First-principles data

Compound & Space group & Case & Functional & Remark & Result & observed \\
\hline
InSrGe & Pnma & uniaxially strained by +1% along [100] & PBE & - & N(E) within ~0.4 eV of E$_{F}$ 0.355 states/eV per atom; E(ε) − E(0) 0.570 meV per atom; uniaxial tensile stress (negative in compression) 0.614 GPa & - \\
antifluorite disodium selenide & - & biaxially strained by +2% in the (110) plane, cell otherwise fixed & GLLB-SC & doubtful & harmonic mean of the directional hole effective masses 1.268 m0 & - \\
beta-rhenium(IV) chloride & - & uniaxially strained by +2% along [001] & PBE+D3(BJ) & - & a-axis lattice constant 6.094 angstrom; unit-cell edge length c 12.37 angstrom; ρ$_{calc}$ 4.480 g cm⁻³; average nearest-neighbor distance ⟨d$_{NN}$⟩ 2.339 angstrom; shortest Cl–neighbor distance in the first coordination shell 2.276 angstrom; longest Cl–X distance (X = first-shell neighbor) 2.462 angstrom & ReCl4 (P2/c): a = 6.362, b = 6.273, c = 12.165 Å (X-ray diffraction, on the paper's own axes) \\
ruthenium tetraoxide (RuO$_{4}$) & C2/c & -1.5% biaxial strain parallel to (100) & r²SCAN & doubtful & harmonic mean of the directional hole effective masses 2.324 m0 & - \\
elemental sulfur (S) & Pbam & uniaxially strained by +2% along [001] & PBE+D3(BJ) & doubtful & E(ε) − E(0) 5.467 meV per atom & - \\
WSSe & Cm & uniaxially strained by +1.5% along [010] & vdW-DF-cx & - & volume per atom 19.3 Å³ per atom & - \\
rock-salt gallium mononitride & Fm$\bar{3}$m & -4.5% biaxial strain parallel to (001) & PBE+D2 & - & lowest zone-center optical phonon frequency (negative if imaginary) -247.7 cm⁻¹ & - \\
GaIn$_{3}$Se$_{2}$S$_{2}$ & P3m1 & +1.5% biaxial strain parallel to (0001) & PBE+D3(BJ) & - & a-axis lattice constant 3.945 angstrom; unit-cell edge length c 16.13 angstrom; ρ$_{calc}$ 4.861 g cm⁻³; average nearest-neighbor distance ⟨d$_{NN}$⟩ 2.567 angstrom; shortest Se–neighbor distance in the first coordination shell 2.533 angstrom; longest Se–X distance (X = first-shell neighbor) 2.642 angstrom & - \\
WHfS2Se2 & P3m1 & - & PBE+D3(BJ) & - & formation enthalpy -0.97 eV/atom & - \\
10H-zinc monosulfide & P6$_{3}$mc & initial space group P63mc, form 1 & r²SCAN & - & theoretical band gap 2.73 eV & ZnS (phase not stated): band gap 3.7 eV (bulk) \\
TaSi$_{5}$C$_{6}$ & P3m1 & - & GFN1-xTB (tight binding) & - & volume per atom 11.7 Å³ per atom & - \\
Ni5Ga3 & Cmmm & +2% uniaxial strain along [100] & PET-OMat-S (machine-learned potential) & - & volume per atom 11.9 Å³ per atom & unstrained Ni5Ga3 (Cmmm): volume 11.92 Å³/atom (diffraction) \\